Computed values

Cl6CuK2Sb (Fm-3m, #225)
functional: HSE03
calculated band gap: 1.39 eV

Ge3Ti5 (P63/mcm, #193), -3% biaxial strain parallel to (11-20)
functional: PBE
calculated band gap: 0.00 eV
experimental value: unstrained Ge3Ti5 (P63/mcm): band gap 0 eV (metallic, no gap)

Pb2Pt (I4/mcm, #140)
functional: WC
calculated band gap: 0.00 eV

GeNa2O3 (Cmc21, #36), -3% biaxial strain parallel to (001)
functional: WC
calculated band gap: 3.20 eV

HfS4Zr (P21/m, #11)
functional: PBEsol
calculated band gap: 0.85 eV

MgSnO2 (P42mc)
functional: HSEsol
calculated band gap: 1.70 eV

Bi3Sb3SeS2Te6, sheet, -1.6% biaxial strain in its plane
functional: GLLB-SC
calculated band gap: 1.64 eV

Ag2CuSn (Pmm2, #25), pressurized to 20 GPa
functional: PBE
calculated band gap: 0.00 eV

HfSi4TiW2 (Pm, #6)
functional: LDA
calculated band gap: 0.00 eV

SrMg (Pm-3m)
functional: r2SCAN+D3(BJ)
calculated band gap: 0.00 eV

Na2HgO2 (I4/mmm), +1.6% biaxial strain in the (001) plane
functional: HSE06@PBE
calculated band gap: 3.20 eV

GeNi6Si2 (P-6, #174), pressurized to 10 GPa
functional: LDA
calculated band gap: 0.00 eV

beta′-RuTa, [100] axis strained uniaxially by +1.2%
functional: MS2
calculated band gap: 0.00 eV

Ag3Cu3Ga2 (P-6m2, #187)
functional: PBE
calculated band gap: 0.00 eV

NbReS4, ultrathin sheet, in-plane strain: +2.4%, biaxial
functional: PBE
calculated band gap: 0.75 eV

NbO4Sc (P-4m2, #115), pressurized to 15 GPa
functional: PBEsol
calculated band gap: 1.80 eV
experimental value: NbO4Sc (monoclinic wolframite-type, P2/c) at ambient pressure: band gap 4.8 eV (powder, UV-vis diffuse reflectance)